KNbMo2Se6 (P-62m), neutral Se vacancy
functional: r2SCAN
M$_{tot}$(with vacancy) − M$_{tot}$(pristine): 0.00 μB

Ir$_2$Nb$_9$N$_8$ (R3m, rhombohedral)
functional: LDA
K$_0$: 340 GPa

AgSc$_{15}$O$_{15}$(SeO$_3$)$_7$(SeO$_4$) (P1, triclinic)
functional: r2SCAN
average volume per atom: 14 Å³/atom

Tl$_2$Ga$_2$Se$_3$S (C2/c, monoclinic)
functional: r2SCAN
ΔE$_f$: -0.7 eV per atom

Zn$_5$Sn$_2$Si$_3$N$_{10}$ (I$\bar{4}$, tetragonal)
functional: HSE06
calculated band-gap energy (incl. SOC): 3.08 eV

Hf3Si2C (Cmmm)
functional: r2SCAN
ΔE$_f$: -0.8 eV per atom

(100)-oriented TiNb$_3$S$_6$ surface (Pmma, orthorhombic)
functional: r²SCAN+rVV10
WF: 3.2 eV

bismuth pyrotitanate (Cc, monoclinic)
functional: r2SCAN
average volume per atom: 13 Å³/atom

Y$_2$TiSb$_4$F$_{30}$ (C2/m, monoclinic)
functional: r2SCAN
⟨γ⟩_Wulff: 0.14 J/m²
area fraction of the dominant facet family in the Wulff shape: 57 %
equilibrium morphology flatness: 2.49
degree of elongation of the equilibrium particle shape: 1.2
Wulff shape sphericity Ψ: 0.72
ΔE$_f$ (5 nm particle): -3.010 eV per atom

indium(II) telluride (P6$_3$/mmc, hexagonal)
functional: r²SCAN+rVV10
ΔE$_f$: -0.4 eV per atom
measured: InTe (I4/mcm): formation enthalpy -17.2 kcal/mol (298 K)

Fe5Ga2Al (I4/mmm)
functional: r2SCAN
total magnetic moment per atom: 1.5 μ_B/atom

TaAsS2 (P-3m1)
functional: r2SCAN
K$_0$: 35 GPa

W$_2$Tc$_6$ZnSi$_{15}$ (I4mm, tetragonal)
functional: r2SCAN
ΔE$_f$: -0.4 eV per atom

(100)-oriented rock-salt scandium monophosphide surface (Fm$\bar{3}$m, cubic)
functional: r2SCAN
WF: 4.4 eV

NaLaTi2O6 (R3)
functional: r2SCAN
mass density: 5.08 g/cm3
cohesive energy E$_c$: 6.46 eV per atom

Au$_3$VTe$_4$ (P$\bar{4}$3m, cubic)
functional: r²SCAN+rVV10
ΔE$_f$: -0.1 eV per atom

Ba$_2$TiO$_3$(O$_2$) (P2$_1$2$_1$2$_1$, orthorhombic)
functional: r2SCAN
calculated band gap E$_g$: 4.3 eV

(012)-oriented Li$_2$ZnSe$_2$ surface (Pmm2, orthorhombic)
functional: r²SCAN+rVV10
remark: may be polar
surface energy per unit area: 0.5 J/m²

BaAl$_2$As$_2$ (P6$_3$/mmc, hexagonal)
functional: r²SCAN+rVV10
modulus of rigidity (G): 39 GPa
elastic modulus (E): 96 GPa

Ba$_{12}$Zr$_9$Mo$_2$O$_{36}$ (R$\bar{3}$m, rhombohedral)
functional: r2SCAN
modulus of rigidity (G): 73 GPa
elastic modulus (E): 187 GPa

Hf$_8$Zr$_8$C$_{12}$F$_9$ (P$\bar{3}$m1, trigonal)
functional: r2SCAN
K$_0$: 122 GPa

ScSiTe$_3$ (R$\bar{3}$, rhombohedral)
functional: r²SCAN+rVV10
mass density: 4.96 g/cm3
cohesive energy E$_c$: 4.11 eV per atom

Ca$_2$AuBi (P2$_1$/m, monoclinic)
functional: HSE06
calculated band gap E$_g$: 0.8 eV

MgS$_5$Cl$_4$ (P1, triclinic)
functional: r²SCAN+U, scaled to measurement
r2SCAN+U-derived photon energy of Mn(II) emission: 2.28 eV

CuCoO$_2$ (C2/m, monoclinic)
functional: r2SCAN
average volume per atom: 10 Å³/atom
measured: CuCoO2 (R-3m): volume 10.05 Å³/atom (diffraction)

Be$_2$BPN$_4$ (I$\bar{4}$, tetragonal)
functional: DD-r²SCANH
calculated band gap E$_g$: 6.0 eV

Co$_{10}$GeB$_3$ (Fm$\bar{3}$m, cubic)
functional: r2SCAN
total magnetic moment per atom: 0.8 μ_B/atom

Cu3Sc2GaO6 (P63/mcm)
functional: r2SCAN
calculated minimum direct energy gap: 2.35 eV

RhHg$_4$ (Im$\bar{3}$m, cubic)
functional: r²SCAN+rVV10
modulus of rigidity (G): 33 GPa
elastic modulus (E): 87 GPa

Ru3Rh (P-3m1)
functional: r2SCAN
ΔE$_f$: 0.0 eV per atom

praseodymium orthoaluminate (Imma, orthorhombic)
functional: HSE06
remark: 4f levels left out
calculated band gap E$_g$: 5.0 eV

Pd(SeO3)2 (P21/c)
functional: G₀W₀@r²SCAN
calculated smallest vertical QP gap minus fundamental QP gap (G₀W₀ without e–h interaction): 0.14 eV